Calculated properties

Ba3VSe5 in I4/mcm by r²SCAN => density 5.152 g/cm³, mean nearest-neighbour (NN) spacing 2.769 angstrom, a-axis lattice constant 8.786 angstrom, c-axis lattice parameter 14.33 angstrom, average distance from the V site to its 4 nearest neighbors 2.320 angstrom
C11b Cr2Al, +1.6% biaxial strain in the (110) plane by r²SCAN => a-axis lattice constant 2.939 angstrom, c-axis lattice parameter 8.777 angstrom, density 5.741 g/cm³, mean nearest-neighbour (NN) spacing 2.434 angstrom, shortest Al–neighbor distance in the first coordination shell 2.620 angstrom, largest Al–ligand distance in the first coordination shell 2.939 angstrom; vs experimental value: unstrained Cr2Al (tetragonal, I4/mmm): a = 2.998, c = 8.63 Å; unstrained Cr2Al (I4/mmm): density = 5.633 g/cm³ (X-ray)
ZnInF6 in R-3, +1.8% shear strain between [0001] and [1-100] by r2SCAN+D3(BJ) => density of states within about 0.2 eV of the Fermi energy 0.935 states/eV per atom, ΔE vs. the undeformed cell 0.545 meV atom⁻¹, stress in shear 0.750 GPa
Hf2SnSiO8 in I-4m2 by revTPSS (remark: doubtful: the cell and its end members may not have kept one structure) => enthalpy of mixing ΔH_mix from the I41/amd end members HfSiO4 and HfSnO4 38.76 meV atom⁻¹
GeSi3 in Cm by GGA-PBEsol => lowest zone-centre optic mode frequency (negative when imaginary) 80.94 cm-1
SrAgCuGe2 in I-4m2 by r²SCAN => a-axis lattice constant 4.368 angstrom, c-axis lattice parameter 10.49 angstrom, density 6.707 g/cm³, mean nearest-neighbour (NN) spacing 2.703 angstrom
W4Si3Ge in C2/m by GGA-PBEsol (remark: doubtful: it relaxed to a cell whose proportions differ from the given one's by over 8%) => bulk elastic modulus 221 GPa
HgZn3TeSe3 in Pm by r²SCAN (remark: without LO-TO splitting) => highest Γ-point phonon frequency 215 cm-1
AlLaZnIn2 in I4mm by vdW-DF3-opt1 => density of states within about 0.2 eV of the Fermi energy 0.285 states/eV per atom
BaSr7Ge16 in Pm by GGA-PBEsol => density 5.036 g/cm³, mean nearest-neighbour (NN) spacing 2.784 angstrom, a-axis lattice constant 8.748 angstrom, b 6.517 angstrom, c-axis lattice parameter 11.06 angstrom, conventional unit cell angle β 90.19 deg
rock-salt SrO in Fm-3m, +0.8% biaxial strain in the (001) plane by LDA (remark: without LO-TO splitting) => highest Γ-point phonon frequency 232 cm-1; vs experimental value: unstrained SrO (Fm-3m): highest zone-centre phonon = 224 cm⁻¹
SrW2O6 in C2/m, -1.5% biaxial strain in the (001) plane by LDA => computed Eg^dir 1.344 eV
KLaO2 in P63/mmc by r²SCAN (remark: without LO-TO splitting) => highest Γ-point phonon frequency 443 cm-1
ZnCdTe2 in P-4m2 by bond-order (force field) => cell volume per atom 30.6 Å³/atom
Ta3Ge2Sn in P3m1 by r²SCAN => ΔEf 0.45 eV/atom
NbVFe in Imma, +2.4% biaxial strain in the (010) plane, other dimensions held by r²SCAN (remark: doubtful) => computed electronic band gap 0.00 eV
SrSn2S3 in P-3m1 by r²SCAN => density 4.497 g/cm³, mean nearest-neighbour (NN) spacing 2.950 angstrom, a-axis lattice constant 4.187 angstrom, c-axis lattice parameter 10.24 angstrom, average distance from the Sr site to its 6 nearest neighbors 2.989 angstrom
Hg4Te3Se in Pm by r2SCAN+D3(BJ) => average bond length from Se to its 3 closest atoms 2.635 angstrom, average bond length from Te to its 3 closest atoms 2.772 angstrom
Rb2CaThTe4 in P2/m by r²SCAN => ΔEf -1.60 eV/atom
Ti3C in Cmcm by HSE => cell volume per atom 13.2 Å³/atom
PbAl2S4 in I422 by PET-OMat-S (machine-learned potential) => bulk elastic modulus 37 GPa
BeO in F-43m, -1% biaxial strain in the (110) plane by MS-B86bl => cell volume per atom 6.9 Å³/atom; vs experimental value: unstrained BeO (P63mc): volume = 6.90 Å³/atom (diffraction)
CaGa3Ge in Cm by GGA-PBEsol => cell volume per atom 20.3 Å³/atom
HfPtNiZn in F-43m, +2% biaxial strain in the (111) plane, other dimensions held by GGA-PBEsol => lowest zone-centre optic mode frequency (negative when imaginary) 90.55 cm-1
Cd2Si2AsP3 in C2 by GGA-PBEsol => polycrystalline transverse sound velocity 2.972 km/s, elastic-constant Debye temperature TD 354.8 K
Y3Ir2Cu in P4/mmm by r²SCAN => ħω_p (directional average) 4.562 eV, ωp (basal plane) 4.609 eV, unscreened plasma frequency along c 4.465 eV, ρ0λ averaged over transport directions 13.23 10⁻¹⁶ Ω m², ρ0λ within the basal plane 11.81 10⁻¹⁶ Ω m², out-of-plane (c-axis) ρλ product 17.42 10⁻¹⁶ Ω m²
Ca3La2 in R-3m by PET-OMat-S (machine-learned potential) => ΔEf 0.02 eV/atom
CoPd3 in Pm-3m by r²SCAN (remark: doubtful) => density of states within about 0.2 eV of the Fermi energy 1.270 states/eV per atom, mean Fermi velocity ⟨vF⟩ 2.698 10⁵ m/s, spin polarization ratio near the Fermi energy -63.94 %
La2CdSi in Pmmm by MS-B86bl => cell volume per atom 27.4 Å³/atom
BeHg4Se5 in I-4, +1% biaxial strain in the (001) plane by r²SCAN => a-axis lattice constant 9.489 angstrom, c-axis lattice parameter 5.906 angstrom, density 7.533 g/cm³, mean nearest-neighbour (NN) spacing 2.463 angstrom, shortest Hg–neighbor distance in the first coordination shell 2.666 angstrom, largest Hg–ligand distance in the first coordination shell 2.716 angstrom
Ti5Si in R32 by OFR2 => cell volume per atom 15.9 Å³/atom
AuAgIn3Sn in Pmm2, at 1.5 GPa by r²SCAN => lowest zone-centre optic mode frequency (negative when imaginary) 48.98 cm-1